Within DFT (PBEsol), TiAs (titanium arsenide) [P6₃/mmc, No. 194] is found to have a Fermi-level density of states of 0.910 states/eV per atom, a spin polarization P close to the Fermi level of 4.35 % and a max. atomic spin moment m_s of 0.224 μB.

Within r2SCAN meta-GGA, a sheet of NbS2 (+3% biaxial strain in its plane) is found to have a Fermi-level density of states of 1.173 states/eV per atom, an E_strained − E_unstrained of 25.90 meV/atom and an average in-plane stress (tensile positive) of 4.136 N/m.

Ni₆BSi₂ [P6̄2m, No. 189] was studied in DFT (PBE), where its Fermi-level density of states equals 0.457 states/eV per atom.

Within PBE+D3+SOC, Tl2SbBi [P4/mmm] (at 6 GPa) (remark: doubtful) is found to have a Fermi-level density of states of 0.369 states/eV per atom and an average band velocity magnitude at E_F of 6.676 10⁵ m/s.

Ta₂NbN₃ [P6̄2m, No. 189] (at a pressure of 4 GPa) was studied in AM05, where its Fermi-level density of states equals 0.123 states/eV per atom.

Within DFT-LDA, SnGe [F4̄3m, No. 216] is found to have a Fermi-level density of states of 0.076 states/eV per atom.

YInN₂ [P4/mmm, No. 123] was studied in DFT (PBEsol), where its Fermi-level density of states equals 0.018 states/eV per atom, its polycrystalline shear modulus in the Voigt-Reuss-Hill approximation equals 107.9 GPa, its Young's modulus E in the Hill approximation equals 266.1 GPa, its single-crystal elastic constant C11 equals 321.1 GPa, its single-crystal elastic constant C12 equals 79.60 GPa and its single-crystal elastic constant C13 equals 98.80 GPa.

Within DFT (PBE), cubic perovskite SRO (at a pressure of 5 GPa) is found to have a Fermi-level density of states of 0.486 states/eV per atom, a spin polarization P close to the Fermi level of 3.03 % and a max. atomic spin moment m_s of 1.098 μB. Measurements on SrRuO3 (Pnma) at ambient pressure find an ordered moment of 1.4 μB (for Ru, neutron powder diffraction).

Within DFT (PBE), HfWAl [P-6m2] (on the lattice of TiWAl) is found to have a Fermi-level density of states of 0.387 states/eV per atom and an average band velocity magnitude at E_F of 6.594 10⁵ m/s.

Within DFT (PBEsol), TiTa [Cmmm] (-1.6% uniaxial strain along [100]) is found to have a Fermi-level density of states of 1.683 states/eV per atom, an average band velocity magnitude at E_F of 3.760 10⁵ m/s, an E_strained − E_unstrained of 1.047 meV/atom and a σ_uniaxial (tensile > 0) of -1.411 GPa.

Within LAK, WMoN₂ [P3m1, No. 156] is found to have a Fermi-level density of states of 0.306 states/eV per atom.

Within PBE+D3, Ag5As [R32] (+1.6% biaxial strain in the (0001) plane) is found to have a Fermi-level density of states of 0.191 states/eV per atom.